| Crystal | Space group | Case | Method | Remark | Result | expt. |
|---|---|---|---|---|---|---|
| rock-salt rubidium chloride | - | biaxial ε$_∥$ = -3%, (001) plane | PBEsol | - | mean atomic volume 33.2 Å^3/atom | unstrained RbCl (Fm-3m): volume = 35.60 Å³/atom (diffraction) |
| orthorhombic TiZr$_5$N$_6$ | Pmmm | - | PBEsol | - | enthalpy of formation -1.94 eV atom⁻¹ | - |
| rhombohedral NiAgAsCl | R3m | - | PBE | - | enthalpy of formation -0.13 eV atom⁻¹ | - |
| rhombohedral VNbTaZrC$_4$ | R3m | biaxially strained by +3% in the (0001) plane, cell otherwise fixed | PET-OMat-S (machine-learned potential) | - | strain energy E$_s$ 36.84 meV/atom; mean in-plane stress (negative in compression) 16.66 GPa | - |
| AuInTe2 | R-3m | - | PBE | - | K$_0$ 58 GPa | - |
| L12 TiZn3 | Pm-3m | - | PBEsol | - | DOS near E$_F$ (about ±0.2 eV) 0.769 states/eV per atom; ⟨v$_F$⟩ 3.657 10⁵ m/s | - |
| Ba1 Ca1 O6 Ti2 | P4/mmm | at 8 GPa | r2SCAN | - | mean atomic volume 11.7 Å^3/atom | - |
| trigonal Al$_7$Rh$_3$TaW | P312 | - | PBE | - | mean atomic volume 15.3 Å^3/atom | - |
| orthorhombic Cu$_3$Co$_3$La$_2$ | Pmmm | - | LDA | doubtful | DOS near E$_F$ (about ±0.2 eV) 0.619 states/eV per atom | - |
| orthorhombic Cd$_4$STe$_3$ | Pmm2 | - | r2SCAN | - | elastic-constant Debye temperature T$_D$ 172.2 K | - |
| cubic SnSiO$_4$ | F$\bar{4}$3m | at 5 GPa | rigid-ion Morse (force field) | - | mean atomic volume 21.5 Å^3/atom | - |
| rhombohedral K$_4$Cl$_3$Br | R$\bar{3}$m | biaxially strained by +3% in the (0001) plane, cell otherwise fixed | PBEsol | without LO-TO splitting | ω$_{max}$(Γ) 173 cm^-1 | - |